First-principles data

Crystal; Symmetry; System; Method; Computed band gap [eV]; measured
Si2CGe; Pmn21; +1.2% uniaxial strain along [010]; GFN1-xTB (tight binding); 0.00; -
La3Ag; P4/mmm; -; rMS-RPBEl; 0.00; -
CsRb2WO3F3; R3; -; DD-RSH-CAM; 8.90; -
ordered Mg₀.₅Cd₀.₅S; P4̄m2, no. 115; (001) biaxial strain, ε∥ = -3.6%, ε⊥ = 0; B3LYP; 3.68; -
LaPdGaSn; R3m, no. 160; -; hybrid DFT (HSE06); 0.00; -
D03 Fe₃Ga; -; pressure: 6 GPa; HISS; 0.00; -
In₇P₂As₂Sb₃; R3m, no. 160; -; rSCAN; 0.00; -
PbCdSn₂Sb₄; I4̄, no. 82; under biaxial strain of +1.6% in the (001) plane; hybrid DFT (HSE06); 0.00; -
Sc3AsS2Se4; Cm; +1.5% uniaxial strain along [010]; DFT (r2SCAN); 1.08; -
WMoSiGe3; Cm; +0.5% uniaxial strain along [100]; HSEsol; 0.00; -
MgSe; P4₂/mnm, no. 136; under biaxial strain of +1.6% in the (100) plane; evGW@r²SCAN; 4.77; unstrained MgSe (zinc blende, F-43m): band gap = 4.05 eV (300 K)
wurtzite CdO; P63mc; started as Cmc21; hybrid DFT (HSE06); 1.12; CdO (phase not stated): band gap = 0.84 eV (indirect)
Ga₃NAs₂; Imm2, no. 44; -; AM05; 0.00; -
BaSrCdP₂; Cmc2₁, no. 36; at the lattice parameters of BaSrZnP₂; hybrid DFT (HSE06); 1.62; -
CdGeBr₄; C2/m, no. 12; -; r²SCAN+rVV10; 2.79; -
Na2PbI4; Cmmm; +2.4% biaxial strain in the (001) plane; mBJ; 3.70; -
ZrPtGa; P6₃/mmc, no. 194; -; hybrid DFT (HSE06); 0.00; -
Ti2Sn3S10; P-3m1; on the lattice of Hf2Sn3S10; HSE06+D3(BJ); 1.20; -
Sr2NiCuSb2; P-6m2; +2.4% biaxial strain in the (0001) plane; hybrid DFT (HSE06); 0.00; -
TaAuCuZn; F4̄3m, no. 216; at the lattice parameters of HfAuCuZn; HSEsol; 0.00; -
Sr₃VO₄; P2/c, no. 13; -; hybrid DFT (HSE06); 3.00; -
La2PtAu; R-3m; -; AM05; 0.00; -
Sn₃SSe₂Te₃; P3m1, no. 156; -; rVV10; 0.00; -
CoPtB₂; Amm2, no. 38; at the lattice parameters of CoNiB₂; hybrid DFT (HSE06); 0.00; -
MoP; P-6m2; +1.5% biaxial strain in the (11-20) plane; mTASK; 0.00; unstrained MoP (P-6m2): band gap = 0 eV (a metal, no gap)
ordered In₀.₅Al₀.₅As₀.₅P₀.₅; P4̄m2, no. 115; -; hybrid DFT (HSE06); 1.78; -
InGeGaTe₃; Fmm2, no. 42; -; WC; 0.00; -
Zr₂Al; I4/mcm, no. 140; at the lattice parameters of Zr₂Si; HISS; 0.00; unstrained Zr2Al (phase not stated): band gap = 0 eV (metallic, no gap)
ordered MgGa₁.₅Al₀.₅O₄; R3m, no. 160; under biaxial strain of -0.75% in the (0001) plane; DD-r²SCANH; 6.70; -
HfIrCuIn; F-43m; -; rMS-RPBEl; 0.00; -
K₂CdSiSe₄; I4̄2m, no. 121; at the lattice parameters of K₂CdSiTe₄; DD-RSH-CAM; 3.46; -
BaSr3Hf4O12; P4/mmm; on the lattice of BaSr3Ti4O12; GW (G0W0@r²SCAN); 5.79; -